First-principles data

* MgMoN2 (space group P63/mmc), Au substituting for Mo, 1 in 8: DFT (PBEsol) (remark: doubtful) net spin magnetic moment per cell 0.235 Bohr magnetons, maximum site-projected spin moment 0.039 Bohr magnetons
* chalcopyrite CdSiAs2 (space group I-42d), V substituting for Cd, 1 in 8: PBEsol+DMFT highest long-lived on-site d-electron moment in the paramagnetic (PM) phase 3.004 Bohr magnetons, max. d-shell μ_inst 3.191 Bohr magnetons
* Ti2Au (space group I4/mmm, No. 139): vdW-DF-cx minimum optical phonon frequency ω_min at the Γ point (imaginary modes negative) 126.2 cm⁻¹
* La6PtZn5 (space group Cmmm), (100) surface, 7.8 Å film: hybrid DFT (HSE06) D(E) averaged from about 0.2 eV below to about 0.2 eV above EF 0.702 states/eV per atom
* TiAuAl2 (space group P4/mmm, No. 123), neutral aluminum vacancy, 32-atom cell: DFT (r2SCAN) average outward relaxation of the first-neighbor shell around the defect -0.031 angstrom, displacement d_max of the most displaced host atom 0.068 angstrom
* Ca3IrIn3Ge2 (space group P-62m, No. 189): DFT (r2SCAN) computed band gap 0.00 eV
* Ba3Y4O9 (space group R3, No. 146): hybrid DFT (HSE06) a-axis length 6.077 angstrom, unit-cell parameter c 25.40 angstrom, density ρ 5.589 g cm⁻³, mean NN distance 2.305 angstrom, Y–neighbour distance averaged over the 6 closest atoms 2.281 angstrom [measured: a = 6.11, c = 25.187 Å (293 K, X-ray and neutron powder diffraction)]
* Pd3Cu2 (space group P4/mmm, No. 123), (110) face, 7.7 Å film: HSEsol work function φ 5.10 eV
* NbMo11Al4 (space group I-42m), neutral Mo vacancy (site 3 of 3), 32-atom cell, from the pure elements: PET-OMAD-S (machine-learned potential) energy of formation 3.40 eV
* Ag2PO4 (space group Fddd, No. 70), (001) face, 5.9 Å film: DFT (r2SCAN) D(E) averaged from about 0.2 eV below to about 0.2 eV above EF 0.709 states/eV per atom
* La3PdGe3 (space group Imm2, No. 44), (100) face, 10.6 Å film: DFT (r2SCAN) work function φ 2.94 eV
* MgScTiS4 (space group Imma, No. 74): SevenNet-0 (machine-learned potential) Hill shear modulus 20.56 GPa, E_Hill 56.02 GPa, Poisson's ratio (Voigt–Reuss–Hill average) 0.362
* CsCeS2 (space group R-3m, No. 166), (11-20) face, 4.2 Å film: hybrid DFT (HSE06) maximum site-projected spin moment 0.982 Bohr magnetons
* monoclinic ZrO2, substitutional tungsten on the zirconium site, 1 in 8: hybrid DFT (HSE06) computed largest spacing between adjacent energy levels near the Fermi level 2.595 eV, computed HOMO-LUMO gap 2.253 eV, net spin magnetic moment per cell 2 Bohr magnetons [measured: undoped ZrO2 (P21/c): band gap = 5.5 eV]
* Pb2CdSe2Te (space group Immm), neutral Te-on-Se antisite, 30-atom cell, from the pure elements: PET-MAD-S 1.6 (machine-learned potential) energy of formation 0.40 eV
* Mg2HgZnSe4 (space group I-42m), (100) surface, 14.8 Å film: DFT (PBEsol) electron affinity (EA) 4.32 eV